Computed values

Q: What does WC give for Rb₂KAlF₆ in Fm3̄m, #225?
A: The calculated Eg^dir is 6.663 eV.

Q: What does HSE06@PBE give for InGaS₂ in P3̄m1, #164 (-0.75% isotropic strain within the (0001) plane)?
A: The calculated Eg^dir is 1.960 eV.

Task: estimate the r²SCAN result for TaIrO₄ in P2₁/c, #14 (P = 10 GPa).
Answer: calculated Eg^dir 1.076 eV

Task: estimate the HSE06 result for La₂ScTaO₇ in Cmmm, #65 (constrained to the La₂LuTaO₇ lattice).
Answer: calculated Eg^dir 4.241 eV

Task: estimate the HSE06@PBE result for ilmenite-type CaSnO₃ (+1% uniaxial strain parallel to [0001]).
Answer: calculated Eg^dir 4.981 eV

Task: estimate the GW (G0W0@PBE) result for Cu₂ScGaO₄ in P3̄m1, #164.
Answer: calculated Eg^dir 2.861 eV

Task: estimate the HSE06@PBE result for CdSnO₂ in P4/nmm, #129 (P = 3 GPa).
Answer: calculated Eg^dir 1.760 eV

Task: estimate the HSEsol result for AlGaN₂ in P4/mmm, #123.
Answer: calculated Eg^dir 3.561 eV

Q: What does GW (G0W0@PBEsol) give for InGaS₃ in R3c, #161 (+3% isotropic strain within the (0001) plane)?
A: The calculated Eg^dir is 0.713 eV.
Experiment gives unstrained InGaS3 (P61) a band gap of 2.73 eV (imaging spectroscopic ellipsometry).

Q: What does HSE06@PBE give for BaLi₂SnSe₄ in I4̄2m, #121?
A: The calculated Eg^dir is 2.488 eV.
When it is measured, the band gap is 2.18 eV (tetragonal).

Q: What does HSE06@PBE give for rhombohedral SbI₃ (P = 4 GPa)?
A: The calculated Eg^dir is 2.466 eV.
Experimentally, SbI3 (R-3) at ambient pressure has a band gap of 2.2 eV.

Task: estimate the HSE06@PBE result for Rb₈SnGeS₈ in F4̄3m, #216 (+1.5% uniaxial strain parallel to [001]).
Answer: calculated Eg^dir 3.134 eV

Q: What does HSE06 give for Cd₆SeS₂Te₃ in P31m, #157?
A: The calculated Eg^dir is 1.003 eV.

Q: What does PBE give for a sheet of Tl2O?
A: The calculated Eg^dir is 1.046 eV.

Task: estimate the PBE result for Cd₃ZnF₈ in Cmmm, #65.
Answer: calculated Eg^dir 3.101 eV

Q: What does rSCAN give for a nanosheet of AuAlSe₂?
A: The calculated Eg^dir is 0.966 eV.

Task: estimate the PBE0 result for zincblende AlP (shear strain of +2.25% between the [110] and [001] directions).
Answer: calculated Eg^dir 4.945 eV
When unstrained AlP (zincblende, F-43m) is measured, the smallest direct gap is 3.62 eV (298 K).

Q: What does HSE06 give for zincblende AgI (+3% isotropic strain within the (001) plane)?
A: The calculated Eg^dir is 2.442 eV.
Experiment gives unstrained AgI (zincblende, F-43m) a band gap of 2.8 eV.

Q: What does HSE06 give for In3Ga2As5 in R3m (+1.6% biaxial strain in the (11-20) plane)?
A: The calculated Eg^dir is 0.162 eV.

Q: What does HSE06 give for Rb2SnGeBr6 in P4/mmm?
A: The calculated Eg^dir is 0.341 eV.

Task: estimate the HSE06 result for K₂As₂SnS₆ in P3̄, #147.
Answer: calculated Eg^dir 2.131 eV

Q: What does AM05 give for InGaY₂N₄ in P4̄2m, #111?
A: The calculated Eg^dir is 0.441 eV.

Task: estimate the PBE+D3 result for Rb5PI2 in P4/mmm.
Answer: calculated Eg^dir 0.859 eV

Task: estimate the PBEsol+D3(BJ) result for In₂GaAlS₆ in R3, #146 (P = 4 GPa).
Answer: calculated Eg^dir 1.111 eV

Task: estimate the HSE03 result for In₂GaP₂As in P3m1, #156 (constrained to the In₂GaP₂Sb lattice).
Answer: calculated Eg^dir 0.540 eV

Q: What does revPBE+D3(BJ) give for Al₆N₃PAs₂ in Cm, #8 (-4.5% uniaxial strain parallel to [001])?
A: The calculated Eg^dir is 0.445 eV.

Task: estimate the GW (G0W0@LDA) result for zincblende TiC.
Answer: calculated Eg^dir 0.794 eV

Q: What does LDA give for ScGaMgO4 in R3m?
A: The calculated Eg^dir is 3.340 eV.

Q: What does PBEsol give for Sc₂TaNbO₈ in I4̄, #82 (-3% (001) biaxial strain, out-of-plane dimension fixed)?
A: The calculated Eg^dir is 3.864 eV.

Task: estimate the PBE result for InAlSb2 in P-4m2 (+0.8% uniaxial strain along [001]).
Answer: calculated Eg^dir 0.218 eV

Q: What does r²SCAN give for B4 MgO (+0.8% uniaxial strain parallel to [0001])?
A: The calculated Eg^dir is 4.243 eV.
In experiments on unstrained MgO (rock-salt, Fm-3m), the band gap is 7.8 eV (approximate).

Task: estimate the PBE0@PBE result for a nanosheet of MoSe₂ (+2% in-plane biaxial strain).
Answer: calculated Eg^dir 2.645 eV